Computed values

Task: estimate the PBE+D4 result for cubic aluminum antimonide.
Answer: volume 29.2 Å³ per atom
Measurements on it find a volume of 28.86 Å³/atom (diffraction).